r2SCAN gives a two-dimensional crystal of CdSn3O4 (remark: doubtful) an ionization energy of 5.5 eV.
GFN1-xTB (tight binding) gives NbW3S7Se (space group P3m1) an elastic constant C33 of 87.10 GPa, an elastic constant C44 of 6.27 GPa and a Poisson's ratio (Hill average) of 0.298.
PBEsol predicts that Ga2NAs (space group Pm) has a volume of 17 Å³/atom.
As measured, SiC (P63mc) has a volume of 10.34 Å³/atom (diffraction). r2SCAN gives wurtzite silicon carbide a volume of 10 Å³/atom.
As measured, TaN (P63/mmc) has a volume of 9.89 Å³/atom (diffraction). PBEsol predicts that tantalum mononitride (space group P63/mmc) has a volume of 11 Å³/atom.
PET-OMat-S+D3(BJ) (machine-learned potential) gives LiCaSb (space group P4/nmm) (under biaxial strain of +1% in the (001) plane) (remark: without LO-TO splitting) a top optical phonon of 393 cm-1.
PBEsol gives NbO (space group Pm-3m) (+1% biaxial strain in the (001) plane) (remark: without LO-TO splitting) a top optical phonon of 513 cm-1.
r2SCAN predicts that ZrSi3C4 (space group P3m1) has a mean electron mass of 0.66 m_e.
PBE gives CsSnClI2 (space group Pmmm) (under uniaxial strain of -1.5% in the [010] direction, other dimensions fixed) a mean electron mass of 0.81 m_e.
In experiments on Cu2SnS3 (Cc), the formation enthalpy is -263.8 kJ/mol (powder, measured enthalpy of 2CuS + SnS reaction). revTPSS gives Cu2SnS3 (space group Cm) (Cm order) (remark: doubtful: it includes the strain energy of another functional's geometry) an energy of formation of -0.2 eV/atom.
PET-OMat-S (machine-learned potential) gives NaTlZn2F6 (space group Pmm2) (at 5 GPa) a volume of 13 Å³/atom.
PBEsol predicts that rhombohedral neodymium oxyfluoride (under biaxial strain of -4.5% in the (0001) plane) has a largest spin moment on one atom of 2.826 μB, an energy relative to the unstrained cell of 44.34 meV/atom and a mean in-plane stress, positive in tension of -11.14 GPa.
PBEsol gives ordered Ta0.5Nb0.5C (space group C2/m) (cell parameters taken from TaWC2) a calculated band gap of 0.0 eV.
PBE predicts that Li3AuBr4 (space group I4/mmm) has an energy of formation of -1.2 eV/atom.
PBEsol gives ordered Sn0.125Si0.375Ge0.5 (space group P-43m) a calculated smallest direct gap of 0.216 eV.
PET-OMAD-S (machine-learned potential) gives NaCuPdH4 (space group I-4m2) an energy of formation of 0.0 eV/atom.
LDA gives ZnAl2P2I2 (space group R3m) (at 1 GPa) a calculated band gap of 0.0 eV.
PBE gives a two-dimensional crystal of ZnGe2O3 a calculated smallest direct gap of 2.088 eV.
PBE gives AlBNSb (space group P3m1) a calculated band gap of 0.0 eV.
PBE0@PBE predicts that zinc silicon nitride (space group R3m) (under biaxial strain of +0.5% in the (0001) plane) has a calculated smallest direct gap of 2.702 eV.
WC gives V6AlSb (space group Pm-3) a density of states within about 0.2 eV of the Fermi level of 1.507 states/eV per atom.
Measurements on unstrained CdAl2Se4 (defect chalcopyrite, I-4) find a = 5.747, c = 10.68 Å (298 K) and a density of 4.54 g/cm³. PBEsol predicts that defect chalcopyrite cadmium aluminum selenide (space group I-4) (under biaxial strain of +2.4% in the (001) plane) has a lattice constant a of 5.881 Å, a lattice constant c of 10.42 Å, a density of 4.443 g/cm³, a mean distance to the nearest neighbour of 2.443 Å, a shortest distance from Se to its first shell of neighbours of 2.406 Å and a longest distance from Se to its first shell of neighbours of 2.659 Å.
PBE predicts that IrCo2 (space group P3m1) (+0.5% [1-100] uniaxial strain) has a lattice constant a of 2.653 Å, a lattice constant c of 12.28 Å, a density of 13.81 g/cm³, a mean distance to the nearest neighbour of 2.527 Å, a shortest distance from Co to its first shell of neighbours of 2.459 Å and a longest distance from Co to its first shell of neighbours of 2.653 Å.
PW91 gives Ag3Ni3Sn2 (space group R3m) an energy of formation of 0.2 eV/atom.
r2SCAN gives fluorite-type CoSi2 (space group Fm-3m) (at 5 GPa) (remark: without LO-TO splitting) a top optical phonon of 367 cm-1.
PBE gives MoH (space group P42/mmc) (cell parameters taken from TiH) a density of states within about 0.2 eV of the Fermi level of 0.665 states/eV per atom and a mean Fermi velocity of 4.334 10⁵ m/s.
PET-OMat-S+D3(BJ) (machine-learned potential) gives WMoO4 (space group Cm) a bulk modulus of 103 GPa.
LDA gives KFeSe2 (space group C2/c) (under biaxial strain of -0.75% in the (001) plane) a calculated band gap of 0.3 eV.
PBE gives Hf2TiNiSi8 (space group Pm) (under biaxial strain of +1.5% in the (001) plane) a density of states within about 0.4 eV of the Fermi level of 0.286 states/eV per atom.
r2SCAN gives NaGeNO (space group Pca21) (+3% shear deformation between [001] and [010]) a calculated band gap of 3.5 eV.
PBEsol gives IrRhCu6 (space group P-6m2) a lattice constant a of 5.178 Å, a lattice constant c of 4.191 Å, a density of 11.54 g/cm³, a mean distance to the nearest neighbour of 2.565 Å, a shortest distance from Rh to its first shell of neighbours of 2.586 Å and a longest distance from Rh to its first shell of neighbours of 2.589 Å.
SevenNet-l3i5 (machine-learned potential) predicts that HfV3O8 (space group Pm) has a shear modulus (Hill average) of 21.03 GPa and a Young's modulus (Hill average) of 55.01 GPa.